First-principles data

With LDA, we obtain for CuOI in Pna2₁ a volume of 23.2 Å³ per atom.
With PBEsol, we obtain for Nd₂CN₂O₂ in P3̄m1 a volume of 14.9 Å³ per atom.
With r2SCAN, we obtain for LiHg₂InSe₂S₂ in P4̄ a volume of 26.0 Å³ per atom.
With r2SCAN, we obtain for Rb₃MnO₄ in I4̄2m a volume of 20.8 Å³ per atom.
With r2SCAN, we obtain for La₂Pt₈P in Amm2 (+0.8% uniaxial strain along [100]) a volume of 18.7 Å³ per atom.
Calculations on Cr₅W₂ in I4/mmm with PBEsol yield a volume of 12.5 Å³ per atom.
With PBEsol, we obtain for Pt₅Ni₃ in Cmmm (spins alternating (100) planes) a volume of 13.4 Å³ per atom.
With r2SCAN, we obtain for ScAgSnS₄ in Imma a volume of 22.3 Å³ per atom.
Calculations on AuRh7 in Fm-3m with r2SCAN yield a volume of 14.2 Å³ per atom.
Calculations on Hf₂CrSi₆ in C222 with PBEsol yield a volume of 14.5 Å³ per atom.
Calculations on L12 Pt₃Sn in Pm3̄m (+1% uniaxial strain along [111]) with vdW-DF-cx yield a volume of 16.4 Å³ per atom. In experiments on unstrained Pt3Sn (Pm-3m), the volume is 16.00 Å³/atom (diffraction).
With rigid-ion Morse (force field), we obtain for Al2TiO5 in Pnnm (+2% biaxial strain in the (010) plane) a volume of 11.9 Å³ per atom.
Calculations on CaCuOS in P63mc with TM yield a volume of 16.3 Å³ per atom.
With PBEsol, we obtain for RuCoNi₂ in Imm2 (-0.75% uniaxial strain along [001]) a volume of 11.2 Å³ per atom.
Calculations on COSe in R3m with HSE06+D3 yield a volume of 25.6 Å³ per atom.
With r2SCAN, we obtain for IrAuS₄ in P2/m (+1.5% biaxial strain in the (001) plane) a volume of 19.4 Å³ per atom.
Calculations on LaScCu2Ni2 in P-3m1 with r2SCAN yield a volume of 17.4 Å³ per atom.
Calculations on Sc₉Al₃O₂ in P3̄m1 with PBEsol yield a volume of 17.8 Å³ per atom.
Calculations on CuAl₅ in P3̄m1 with PBEsol yield a volume of 15.2 Å³ per atom.
With PET-MAD-S 1.6 (machine-learned potential), we obtain for Zr₆RuRh in I4/mmm (-2.4% biaxial strain in the (001) plane) a volume of 20.2 Å³ per atom.
Calculations on Hf₄O in Pm3̄m with MACE-MPA-0 (machine-learned potential) yield a volume of 18.0 Å³ per atom.
With SevenNet-l3i5 (machine-learned potential), we obtain for Ta₈AlP₃ in P422 a volume of 16.0 Å³ per atom.
Calculations on LaBi in P4/mmm (at 4.5 GPa) with PBEsol yield a volume of 28.9 Å³ per atom.
With EAM (force field), we obtain for CoAu2Pd in P4/mmm a volume of 14.9 Å³ per atom.
Calculations on monoclinic BaBiO₃ in C2/m (at 3 GPa) with PET-OMat-S (machine-learned potential) yield a volume of 16.8 Å³ per atom. As measured, BaBiO3 (C2/m) at ambient pressure has a volume of 16.35 Å³/atom (diffraction).
With PBEsol, we obtain for La2Y4Li5Au in I4/mmm a volume of 24.9 Å³ per atom.
Calculations on Pb₄SnS₅ in R3̄m with SOGGA yield a volume of 24.9 Å³ per atom.
Calculations on S in P21/c with rev-vdW-DF2 yield a volume of 24.0 Å³ per atom. Measurements on it find a volume of 24.30 Å³/atom (diffraction).
With BLYP, we obtain for SrCo₄P₃ in P4/mmm a volume of 15.4 Å³ per atom.
Calculations on Hf₅FeAg₄ in P4/mmm with MACE-MPA-0 (machine-learned potential) yield a volume of 18.9 Å³ per atom.
With MACE-MPA-0+D3(BJ) (machine-learned potential), we obtain for AuCN in R3m a volume of 19.1 Å³ per atom.
With rVV10, we obtain for Nb₂Re₂S₇Te in Pm a volume of 19.9 Å³ per atom.